Calculated properties

In the lab, InSb (zincblende, F-43m) shows a shear modulus of 24.2 GPa (isotropic polycrystal average) and a Young's modulus of 61.9 GPa (isotropic polycrystal average). We ran PET-OMat-S (machine-learned potential) on InSb (No. 194) and found that its shear modulus (Hill average) is 5.94 GPa, its Young's modulus (Hill average) is 17.04 GPa and its energy relative to the zinc blende structure is 163.5 meV/atom.

Experiment gives Li2O (Fm-3m) a Young's modulus of 140 GPa (ceramic), a C11 of 216 GPa, a C12 of 25 GPa and a C44 of 67 GPa. When Li$_2$O (No. 225) is calculated with DFT (PBE), the shear modulus (Hill average) is 64.14 GPa, the Young's modulus (Hill average) is 150.3 GPa, the elastic constant C11 is 198.8 GPa, the elastic constant C12 is 14.98 GPa and the elastic constant C44 is 50.24 GPa.

When InB$_7$N$_8$ (No. 8) is calculated with PET-MAD-S 1.6+D3(BJ) (machine-learned potential), the shear modulus (Hill average) is 54.61 GPa, the Young's modulus (Hill average) is 131.1 GPa and the Poisson's ratio (Hill average) is 0.201.

We ran PET-MAD-S 1.6 (machine-learned potential) on ordered RbNaSe$_{1.5}$S$_{1.5}$ (No. 8) and found that its shear modulus (Hill average) is 10.26 GPa, its Young's modulus (Hill average) is 26.05 GPa, its Poisson's ratio (Hill average) is 0.270, its longitudinal speed of sound in a polycrystal is 3.186 km/s, its transverse speed of sound in a polycrystal is 1.788 km/s and its elastic Debye temperature is 194.0 K.

When HfTiVN3 (P3m1) is calculated with SevenNet-l3i5 (machine-learned potential), the shear modulus (Hill average) is 87.23 GPa, the Young's modulus (Hill average) is 234.5 GPa, the elastic constant C11 is 363.5 GPa, the elastic constant C12 is 209.6 GPa, the elastic constant C13 is 195.9 GPa and the elastic constant C33 is 335.4 GPa.

When Pt$_3$P$_2$Se$_2$ (No. 199) is calculated with MACE-MPA-0 (machine-learned potential), the shear modulus (Hill average) is 18.09 GPa, the Young's modulus (Hill average) is 50.14 GPa, the elastic constant C11 is 92.89 GPa, the elastic constant C12 is 63.62 GPa, the elastic constant C44 is 20.84 GPa and the Poisson's ratio (Hill average) is 0.386.

When KLaTi2O6 (Pmm2) is calculated with SevenNet-0 (machine-learned potential), the shear modulus (Hill average) is 68.39 GPa, the Young's modulus (Hill average) is 170.6 GPa, the Poisson's ratio (Hill average) is 0.247, the longitudinal speed of sound in a polycrystal is 6.402 km/s, the transverse speed of sound in a polycrystal is 3.712 km/s and the elastic Debye temperature is 530.3 K.

We ran MACE-MPA-0 (machine-learned potential) on Mg$_3$SeTe$_2$ (No. 164) and found that its shear modulus (Hill average) is 27.51 GPa, its Young's modulus (Hill average) is 69.19 GPa, its elastic constant C11 is 82.68 GPa, its elastic constant C12 is 29.23 GPa, its elastic constant C13 is 28.54 GPa and its elastic constant C33 is 90.00 GPa.

When Nb$_3$TiCN$_3$ (No. 123) is calculated with PET-OMat-S (machine-learned potential), the shear modulus (Hill average) is 130.1 GPa, the Young's modulus (Hill average) is 338.1 GPa, the elastic constant C11 is 572.3 GPa, the elastic constant C12 is 136.7 GPa, the elastic constant C13 is 135.3 GPa and the elastic constant C33 is 562.3 GPa.

In experiments on TiHf4CN4 (alloy, Fm-3m), the Young's modulus is 410 GPa (sound velocity). When TiHf$_4$CN$_4$ (No. 160) is calculated with SevenNet-0 (machine-learned potential), the shear modulus (Hill average) is 107.9 GPa, the Young's modulus (Hill average) is 284.9 GPa, the elastic constant C11 is 402.9 GPa, the elastic constant C12 is 187.2 GPa, the elastic constant C13 is 206.5 GPa and the elastic constant C33 is 370.4 GPa.

We ran SevenNet-l3i5 (machine-learned potential) on ordered Mg$_{0.5}$Cd$_{0.5}$In$_2$O$_4$ (No. 216) and found that its shear modulus (Hill average) is 49.34 GPa, its Young's modulus (Hill average) is 131.9 GPa, its elastic constant C11 is 181.7 GPa, its elastic constant C12 is 110.8 GPa, its elastic constant C44 is 61.53 GPa and its Poisson's ratio (Hill average) is 0.337.

When Sn$_2$AlAgNa$_4$ (No. 12) is calculated with PET-OMAD-S (machine-learned potential), the shear modulus (Hill average) is 13.92 GPa and the Young's modulus (Hill average) is 34.36 GPa.

When ordered In$_{0.5}$Ga$_{0.5}$As (No. 156) is calculated with vdW-DF2 (remark: doubtful), the shear modulus (Hill average) is 23.23 GPa, the Young's modulus (Hill average) is 58.25 GPa, the elastic constant C11 is 71.15 GPa, the elastic constant C12 is 27.65 GPa, the elastic constant C13 is 16.66 GPa and the elastic constant C33 is 91.12 GPa.

When ordered Si$_{0.5}$Ge$_{0.5}$ (No. 44) is calculated with DFT (PBE), the shear modulus (Hill average) is 41.70 GPa, the Young's modulus (Hill average) is 103.9 GPa, the Poisson's ratio (Hill average) is 0.245, the Vickers hardness (empirical estimate) is 6.296 GPa, the longitudinal speed of sound in a polycrystal is 5.877 km/s and the transverse speed of sound in a polycrystal is 3.414 km/s.

When CuPt-ordered GaP$_{0.5}$As$_{0.5}$ is calculated with DFT (PBEsol), the shear modulus (Hill average) is 48.09 GPa, the Young's modulus (Hill average) is 119.4 GPa, the elastic constant C11 is 149.4 GPa, the elastic constant C12 is 45.14 GPa and the elastic constant C13 is 36.05 GPa.

We ran r2SCAN meta-GGA on ZnCdMgO$_3$ (No. 156) and found that its shear modulus (Hill average) is 27.86 GPa, its Young's modulus (Hill average) is 77.66 GPa, its elastic constant C11 is 162.0 GPa, its elastic constant C12 is 95.31 GPa and its elastic constant C13 is 99.57 GPa.

We ran PET-OMat-S (machine-learned potential) on NbAlPb$_2$O$_6$ (No. 123) and found that its shear modulus (Hill average) is 94.87 GPa, its Young's modulus (Hill average) is 239.6 GPa, its elastic constant C11 is 305.0 GPa, its elastic constant C12 is 103.7 GPa, its elastic constant C13 is 110.3 GPa and its elastic constant C33 is 258.6 GPa.

We ran MACE-MPA-0 (machine-learned potential) on W$_3$VGe$_4$Si$_4$ (No. 44) and found that its shear modulus (Hill average) is 143.2 GPa, its Young's modulus (Hill average) is 343.4 GPa, its Poisson's ratio (Hill average) is 0.199, its longitudinal speed of sound in a polycrystal is 6.237 km/s, its transverse speed of sound in a polycrystal is 3.825 km/s and its elastic Debye temperature is 519.0 K.

We ran MACE-MPA-0 (machine-learned potential) on Ta3Zr2N5 (R-3m) and found that its shear modulus (Hill average) is 61.45 GPa, its Young's modulus (Hill average) is 172.8 GPa, its elastic constant C11 is 396.3 GPa, its elastic constant C12 is 287.9 GPa, its elastic constant C13 is 268.0 GPa and its elastic constant C33 is 346.0 GPa.

We ran MACE-MPA-0 (machine-learned potential) on HfAl$_2$BaO$_6$ (No. 123) and found that its shear modulus (Hill average) is 89.83 GPa, its Young's modulus (Hill average) is 231.0 GPa, its elastic constant C11 is 274.1 GPa, its elastic constant C12 is 174.1 GPa, its elastic constant C13 is 106.7 GPa and its elastic constant C33 is 298.6 GPa.

We ran MACE-MPA-0 (machine-learned potential) on ordered BeTe$_{0.25}$S$_{1.75}$ (No. 216) and found that its shear modulus (Hill average) is 22.73 GPa, its Young's modulus (Hill average) is 58.76 GPa, its elastic constant C11 is 70.99 GPa, its elastic constant C12 is 35.27 GPa, its elastic constant C44 is 26.71 GPa and its Poisson's ratio (Hill average) is 0.292.

When AlGaNP (No. 156) is calculated with DFT (PBEsol) (remark: doubtful), the shear modulus (Hill average) is 44.71 GPa, the Young's modulus (Hill average) is 118.2 GPa, the elastic constant C11 is 158.1 GPa, the elastic constant C12 is 84.87 GPa, the elastic constant C13 is 67.28 GPa and the elastic constant C33 is 251.5 GPa.

When L12 PtNi3 (Pm-3m) (on the lattice of PtCu3) is calculated with PET-OMat-S (machine-learned potential), the shear modulus (Hill average) is 68.48 GPa, the Young's modulus (Hill average) is 177.9 GPa, the elastic constant C11 is 213.5 GPa, the elastic constant C12 is 114.8 GPa, the elastic constant C44 is 85.28 GPa and the Poisson's ratio (Hill average) is 0.299.

When Al$_2$GaB$_3$P$_6$ (No. 156) is calculated with MACE-MPA-0 (machine-learned potential), the shear modulus (Hill average) is 41.48 GPa, the Young's modulus (Hill average) is 107.4 GPa, the elastic constant C11 is 128.4 GPa, the elastic constant C12 is 58.91 GPa, the elastic constant C13 is 51.36 GPa and the elastic constant C33 is 220.7 GPa.